We ran r²SCAN on Ca₁₆CrSi₇O₃₂ in No. 1 and found that its energy of formation is -3.25 eV/atom. When chromium oxide bromide in No. 59 is calculated with r²SCAN+U+rVV10, the energy of formation is -1.71 eV/atom. When V₂WCr in No. 71 is calculated with r²SCAN, the energy of formation is 0.01 eV/atom. When BiGaSe₃ in No. 6 is calculated with HSE06+D3, the energy of formation is -0.51 eV/atom. When Ti₇SiN₈ in No. 225 is calculated with GGA-PBEsol, the energy of formation is -1.67 eV/atom. When YZn11 in I41/amd is calculated with r²SCAN, the energy of formation is -0.23 eV/atom. When Zr₆AlO in No. 148 is calculated with r²SCAN, the energy of formation is -0.83 eV/atom. When Sr₃Pd₂Zn₂P₄ in No. 164 is calculated with r²SCAN, the energy of formation is -0.99 eV/atom. We ran r²SCAN on V15P64S in C2 and found that its energy of formation is -0.38 eV/atom. As measured, Ni3In (P63/mmc) has a formation enthalpy of -47.1 kJ/mol (at 298 K). We ran r²SCAN+rVV10 on Ni₃In in No. 194 and found that its energy of formation is -0.07 eV/atom. In the lab, Ga2Te3 (F-43m) shows a formation enthalpy of -199 kJ/mol (298 K, calorimetry). When gallium sesquitelluride in No. 167 is calculated with r²SCAN+rVV10, the energy of formation is -0.17 eV/atom. When RuBe₇Ge₈As₁₆ in No. 1 is calculated with r²SCAN, the energy of formation is -0.18 eV/atom. We ran r²SCAN+rVV10 on BaTi(AsO₄)₂ in No. 12 and found that its energy of formation is -2.33 eV/atom. We ran r²SCAN on Mg₃Mn₄Si₄ in No. 71 and found that its energy of formation is -0.16 eV/atom. We ran r²SCAN+rVV10 on UO₂(C₃H₁₂N₂)(SO₄)₂·H₂O in No. 13 and found that its energy of formation is -1.11 eV/atom. When CdClF in R-3m is calculated with r²SCAN+rVV10, the energy of formation is -1.98 eV/atom. We ran r²SCAN+rVV10 on Sc2Te5O13 in P-1 and found that its energy of formation is -1.85 eV/atom. When PbPt₂O₆ in No. 162 is calculated with r²SCAN, the energy of formation is -0.73 eV/atom. We ran r²SCAN on In₈Al(AsF₆)₇F₆ in No. 148 and found that its energy of formation is -2.33 eV/atom. We ran r²SCAN on HoNiIr in No. 74 and found that its energy of formation is -0.74 eV/atom. We ran r²SCAN+rVV10 on diholmium tritelluride in No. 70 and found that its energy of formation is -1.65 eV/atom. When CoNi3Ge4 in Pm is calculated with GGA-PBEsol, the energy of formation is -0.36 eV/atom. We ran r²SCAN+rVV10 on Y2PS in R-3m and found that its energy of formation is -2.17 eV/atom. We ran r²SCAN on Pt7Ga in Fm-3m and found that its energy of formation is -0.23 eV/atom. We ran r²SCAN+rVV10 on LaLuTe₆ in No. 38 and found that its energy of formation is -1.08 eV/atom. We ran GGA-PBEsol on CoNiAs2 in P-3m1 and found that its energy of formation is -0.32 eV/atom. We ran r²SCAN on Cu₃BSe₄ in No. 121 and found that its energy of formation is -0.22 eV/atom. When IGZO in No. 160 is calculated with HSE, the energy of formation is -1.73 eV/atom. When AgSbSe3 in Pnma is calculated with r²SCAN+rVV10, the energy of formation is -0.12 eV/atom. When BiTh2N2 in I4/mmm is calculated with r²SCAN, the energy of formation is -1.73 eV/atom. When Ag₂₄MnP₂₄S₂₃ in No. 1 is calculated with r²SCAN, the energy of formation is -0.14 eV/atom. Experiment gives Ca3Al2O6 (Pa-3) a formation enthalpy of -3587.8 kJ/mol (298.15 K). We ran r²SCAN+rVV10 on C3A in No. 139 and found that its energy of formation is -3.31 eV/atom.